With HSE06, we obtain for MgCd2BeS4 (space group Pmn21) a magnetization M of 0.00 μ_B/atom. With r²SCAN, we obtain for Y2BiN (space group Cmcm) a volume of 24.3 Å³/atom. Calculations on CuIn4Nb5O20 (space group P-1) with r²SCAN yield an enthalpy of formation of -2.36 eV atom⁻¹. With r2SCAN+D4, we obtain for discandium trisulfide (Sc2S3) (space group C2/m, no. 12) a volume of 21.2 Å³/atom. Calculations on EuMg3(BF4)8 (space group C2/m, no. 12) with r2SCAN+rVV10 yield an enthalpy of formation of -3.33 eV atom⁻¹. With r2SCAN+rVV10, we obtain for Co2Si3Te3 (space group R-3, no. 148) a computed band-gap energy of 0.85 eV. With r2SCAN+rVV10, we obtain for TiNi8InGa6 (space group P4/mmm, no. 123) a density of 8.82 g/cc, an energy relative to the most stable decomposition products of 60 meV per atom, a cohesive energy E_c of 4.43 eV atom⁻¹ and a density of states at the Fermi level of 0.48 per eV per atom. Calculations on Ga3Mo2S7 (space group P-6) with HSE06 yield a computed band-gap energy of 2.05 eV. Calculations on rubidium perrhenate (RbReO4) (space group I41/a, no. 88) with r2SCAN+rVV10 yield a bulk modulus B_0 of 27 GPa. Experimentally, RbReO4 (I41/a) has a bulk modulus of 19.5 GPa (synchrotron powder XRD in a diamond-anvil cell). Calculations on LiSr8Cu3(AsO4)7(SO4) (space group Pm) with r2SCAN+U (remark: the magnetic order is undecided) yield a maximum local magnetic moment of 0.71 Bohr magnetons, a μ_0M of 0.01 T and an energetic preference for ferromagnetism over the lowest-lying alternative ordering of -7 meV per magnetic atom. Calculations on CaMgBiI (space group P3m1) with HSE06 yield a computed band-gap energy of 1.86 eV. Calculations on interstitial nitrogen (N(i)) in Sm2ScSi2 (space group P4/mbm, no. 127) with r²SCAN (remark: 4f moments left out) yield an E_b of one added N atom of 3.77 eV, a ΔV on adding one N atom of 1.4 Å³ and a change in total magnetic moment of the cell on adding one N atom of -0.68 Bohr magnetons. Calculations on Ca4Bi2S7 (space group R-3m) with HSE06+D3 yield a computed band-gap energy of 1.94 eV. Calculations on a (331)-oriented L21 MnCo2As surface with r²SCAN yield an E_vac − E_F of 4.46 eV. With r²SCAN, we obtain for the (10-11) surface of Li6CuAl2 (space group R-3m) an E_vac − E_F of 3.32 eV. With r²SCAN, we obtain for K7LiPb8O12 (space group R3, no. 146) a magnetization M of 0.00 μ_B/atom. Calculations on Sr17O16(O2) (space group P-6m2) with r²SCAN yield a density of 4.66 g/cc, an energy relative to the most stable decomposition products of 143 meV per atom and a cohesive energy E_c of 5.09 eV atom⁻¹. With r²SCAN, we obtain for NiAs-type baria a bulk modulus B_0 of 73 GPa. When BaO (Fm-3m) is measured, the bulk modulus is 75.4 GPa. With an optimally tuned hybrid (PBE-based), we obtain for BaAu2SnS4 (space group C2221, no. 20) a tuned short-range exact-exchange admixture of 27.4 % and a quadratic spread of the Wannier function used to tune the functional of 2.53 Å². With GW (G₀W₀@r2SCAN), we obtain for Sr2ZrTiN4 (space group P4mm, no. 99) (start: r²SCAN) a computed band-gap energy of 2.18 eV. Calculations on Lu6Mg3O2N2Se6F2 (space group P-1, no. 2) with r2SCAN+rVV10 yield an enthalpy of formation of -2.51 eV atom⁻¹. With HSE06, we obtain for TiGe2O6 (space group Pmn21) a computed minimum direct band gap of 3.36 eV and a computed band gap in the presence of spin-orbit coupling of 3.36 eV. With an optimally tuned hybrid (PBE-based, with a spin-orbit correction), we obtain for Cs6RbSiAs7S15 (space group P-1, no. 2) a computed direct–fundamental bandgap difference (optimally tuned hybrid functional) of 0.09 eV. With r²SCAN, we obtain for CsTa14Nb4W4As4 (space group P4/mmm) a computed band-gap energy of 0.00 eV. Calculations on the (010) surface of Be3WN4 (space group Pmn21) with r²SCAN yield an E_surf of 1.01 J m⁻². Calculations on Ga3AlSb4 (space group P-43m) with DD-RSH-CAM with spin-orbit coupling yield a computed energy by which the lowest direct gap exceeds the band gap with the DD-RSH-CAM functional of 0.09 eV. Calculations on Ca2CO4 (space group Pnma, no. 62) with r²SCAN yield a self-trapping energy of the hole polaron of 0.93 eV and a self-trapped hole level depth of 2.69 eV. Calculations on YInSe2 (space group R-3m) with r²SCAN yield a volume of 28.6 Å³/atom. Calculations on YZnF5 (space group C2/c) with r²SCAN yield a shear modulus G of 35 GPa and an E of 94 GPa. Calculations on a (001)-oriented Ni24Ge7S6 surface (space group P1, no. 1) with r2SCAN+rVV10 yield an E_surf of 0.18 J m⁻². Calculations on Sr2Bi2W3SiO16 (space group P-4, no. 81) with r2SCAN+rVV10 yield a bulk modulus B_0 of 92 GPa. Calculations on Mn2Cr(BO3)3 (space group C2/c, no. 15) with HSE06 yield a volume of 8.9 Å³/atom.